Computed values

Q: What does rVV10 give for NbSe2 [R-3m]?
A: The calculated band gap is 0.0 eV.
Experimentally, NbSe2 (2H, P63/mmc) has a band gap of 0 eV (a metal, no gap).

Q: What does DFT (PBE) give for La4N2O3 [Pnnm]?
A: The calculated band gap is 1.8 eV.

Task: estimate the DFT (PBEsol) result for ordered In0.4Ga0.2Al0.4N [R3m].
Answer: calculated band gap 0.7 eV

Task: estimate the PBE0 result for ordered BaZr0.5Ti0.5O3 [Fm-3m].
Answer: calculated band gap 4.6 eV
Experimentally, BaZr0.5Ti0.5O3 (alloy, Pm-3m) has a band gap of 3.3 eV (diffuse reflectance).

Task: estimate the GW (G₀W₀@PBEsol) result for ordered GaTe0.25Se0.25S0.5 [P3m1].
Answer: calculated band gap 1.2 eV

Task: estimate the DFT (PBEsol) result for LaThRu6B4 [P6/mmm] (-3% (10-10) biaxial strain).
Answer: calculated band gap 0.0 eV

Q: What does r2SCAN meta-GGA give for SrPbSi2O6 [P4/mmm]?
A: The calculated band gap is 2.5 eV.

Q: What does DFT (PBE) give for Zr2PbSiO8 [I-4]?
A: The calculated band gap is 2.0 eV.